r²SCAN run on Pd₂SrP₂ [I4/mmm] finished: lattice constant a = 4.248 Å, c-axis lattice parameter = 9.774 Å, density = 6.825 g/cm3, average nearest-neighbour interatomic distance = 2.533 Å; vs experimental value: a = 4.234 Å (powder X-ray diffraction)
r²SCAN run on Ga₄PAs₂Sb [Amm2] finished: lattice constant a = 4.053 Å, b-axis lattice constant = 8.118 Å, c-axis lattice parameter = 11.47 Å, density = 5.116 g/cm3, average nearest-neighbour interatomic distance = 2.434 Å
GGA-PBEsol run on Pd₃Co [P4/mmm] finished: lattice constant a = 2.696 Å, c-axis lattice parameter = 7.512 Å, density = 11.50 g/cm3, average nearest-neighbour interatomic distance = 2.608 Å, minimum distance from Co to its nearest neighbors = 2.578 Å, largest Co–ligand distance in the first coordination shell = 2.696 Å
r²SCAN run on ordered TaW₀.₅Mo₀.₅ [F-43m] finished: lattice constant a = 6.449 Å, density = 15.89 g/cm3, average nearest-neighbour interatomic distance = 2.792 Å
r2SCAN+D3(BJ) run on ε-InSe [P-6m2], +2.4% biaxial strain in the (0001) plane finished: lattice constant a = 4.120 Å, c-axis lattice parameter = 16.56 Å, density = 5.288 g/cm3, average nearest-neighbour interatomic distance = 2.668 Å, minimum distance from In to its nearest neighbors = 2.668 Å, largest In–ligand distance in the first coordination shell = 2.792 Å; vs experimental value: unstrained InSe (P-6m2): a = 4.005, c = 16.64 Å (X-ray diffraction); unstrained InSe (phase not stated): density 5.55 g/cm³
r²SCAN run on Sn₄CuPd₂ [R-3m], -0.8% equibiaxial strain in (10-10) finished: lattice constant a = 4.327 Å, c-axis lattice parameter = 27.00 Å, density = 8.627 g/cm3, average nearest-neighbour interatomic distance = 2.663 Å, minimum distance from Cu to its nearest neighbors = 2.576 Å, largest Cu–ligand distance in the first coordination shell = 2.784 Å
r²SCAN run on Ca2AuGa3 [Cm], -2.4% uniaxial strain along [001] finished: lattice constant a = 10.52 Å, b-axis lattice constant = 4.469 Å, c-axis lattice parameter = 7.087 Å, density = 6.466 g/cm3, average nearest-neighbour interatomic distance = 2.772 Å, minimum distance from Ga to its nearest neighbors = 2.614 Å
HSE06+D3 run on TiAs₂S₆ [R3] finished: lattice constant a = 6.189 Å, c-axis lattice parameter = 19.89 Å, density = 2.946 g/cm3, average nearest-neighbour interatomic distance = 2.192 Å, minimum distance from As to its nearest neighbors = 2.161 Å, largest As–ligand distance in the first coordination shell = 2.346 Å